Simulation summary

With MACE-MPA-0 (machine-learned potential), we obtain for Va$_\text{Si}^{0}$ in alpha-cristobalite SiO$_2$ in No. 92 (24-atom host supercell, O-rich regime) a formation energy of 7.04 eV.

Calculations on Ge$_\text{Si}$ in CsCl-type RuSi in No. 221 (1 out of 16) with SevenNet-0 (machine-learned potential) yield a substitution energy of 0.88 eV.

Calculations on a neutral C interstitial in LuThAl6 in P-6m2 (24-atom cell) with r2SCAN+SOC yield a density of states within about 0.4 eV of the Fermi level of 0.385 states/eV per atom.

With DFT (PBE), we obtain for GeSi$_{11}$ in No. 115 a shear modulus (Hill average) of 61.69 GPa, a Young's modulus (Hill average) of 149.6 GPa, an elastic constant C11 of 176.8 GPa and an elastic constant C12 of 28.48 GPa.

With DFT (PBEsol), we obtain for ordered Sc$_{0.6}$In$_{0.4}$N in No. 139 a lattice constant a of 3.209 Å, a lattice constant c of 22.90 Å, a density of 6.120 g/cm³, a mean distance to the nearest neighbour of 2.238 Å and a shortest distance between two atoms of 2.191 Å.

Calculations on the (100) surface of Zr4CP4 in I4/mmm (9.2 Å film) with HSE06+D3(BJ) yield a theoretical band gap of 0.21 eV.

In experiments on In0.5Ga0.5N (alloy, wurtzite, P63mc), the band gap is 1.75 eV (film, 295 K, optical absorption). Calculations on the (010) face of ordered In$_{0.5}$Ga$_{0.5}$N in No. 26 (t$_{film}$ = 5.8 Å) with DFT (PBEsol) yield a theoretical smallest direct gap of 0.954 eV.

With DFT-LDA, we obtain for the (11-20) surface of hexagonal diamond Si in P63/mmc (11.4 Å film, hydrogen-capped) an ionization energy of 4.74 eV.

Calculations on a neutral Mo vacancy in SiMoN2 in P3m1 (36-atom cell) with DFT (PBE) yield a mean outward shift of the defect site's first shell of neighbours of 0.086 Å and a largest shift of a host atom of 0.133 Å.

With DFT (PBE), we obtain for the (101) face of Sc$_2$BiO$_4$Br in No. 123 (t$_{film}$ = 3.6 Å) a surface energy of 0.54 J/m².

With rigid-ion Morse (force field), we obtain for SnGeSi6O16 in C2/m a bulk modulus of 286 GPa.

With DFT-LDA, we obtain for rhombohedral Sb (remark: doubtful) a density of states within about 0.2 eV of the Fermi level of 0.076 states/eV per atom.

Experimentally, the (110) surface of AlSb (F-43m) has an electron affinity of 3.6 eV (single crystal, (110) face, 300 K). With r2SCAN meta-GGA, we obtain for the (110) face of zinc blende AlSb (t$_{film}$ = 13.2 Å) an electron affinity of 4.11 eV.

Calculations on a neutral Cu vacancy (site 1 of 2) in kesterite Cu2ZnSnSe4 in I-4 (32-atom cell, from the pure elements) with AM05 (remark: doubtful: it includes the strain energy of another functional's geometry) yield a formation energy of 0.62 eV.

Calculations on the (11$\bar{2}$0) face of WC-type NbN in No. 187 (t$_{film}$ = 5.8 Å) with PW91 (remark: doubtful: it includes the strain energy of another functional's geometry) yield a surface energy of 3.00 J/m².

Calculations on the (001) face of face-centered cubic Ru (t$_{film}$ = 16.9 Å) with DFT (PBEsol) yield a surface energy of 3.38 J/m².